Simulation summary

Experimentally, unstrained Lu2V2O7 (pyrochlore, Fd-3m) has a saturation moment per atom of 0.169 μB (4.2 K). When pyrochlore Lu₂V₂O₇ (uniaxial strain ε = +2.4% along [110]) is calculated with HSE06, the net magnetic moment μ is 0.18 Bohr magnetons per atom.

We ran LDA on Al₂AsSbO₈ (space group Cmmm, No. 65) (remark: without LO-TO splitting) and found that its highest Γ-point phonon frequency is 845 cm^-1.

We ran r²SCAN+D3(BJ)-ATM on TaSi₅C₆ (space group P3m1, No. 156) and found that its DOS within ~0.4 eV of EF is 0.155 states/eV per atom.

We ran N12 on Ta₂RuAl₃ (space group R3̄m, No. 166) and found that its min. optical phonon freq. at Γ (imag. as negative) is 121.0 cm^-1.

Measurements on unstrained NiMoO4 (P2/c) find a highest zone-centre phonon of 852 cm⁻¹ (polycrystal, 295 K, Raman spectroscopy). When wolframite-type NiMoO₄ (space group P2/c, No. 13) (uniaxial strain ε = +1.2% along [100]) is calculated with PBEsol (remark: not the ground state; without LO-TO splitting), the highest Γ-point phonon frequency is 782 cm^-1.

We ran OFR2 on Co₂NiAl (space group P4/mmm, No. 123) and found that its DOS within ~0.4 eV of EF is 0.935 states/eV per atom, its spin polarisation near the Fermi level is -65.37 % and its largest local magnetic moment (spin contribution) is 1.456 μ_B.

We ran HSE06 on NbIr₃ (space group Pm3̄m, No. 221) (uniaxial strain ε = +3% along [110]) and found that its DOS within ~0.2 eV of EF is 0.248 states/eV per atom, its ⟨vF⟩ is 7.980 10⁵ m/s, its E(ε) − E(0) is 22.70 meV/atom and its σ (uniaxial, tension positive) is 15.88 GPa.

When B7N4P3 (space group I-4m2) is calculated with PBEsol, the B0 is 254 GPa.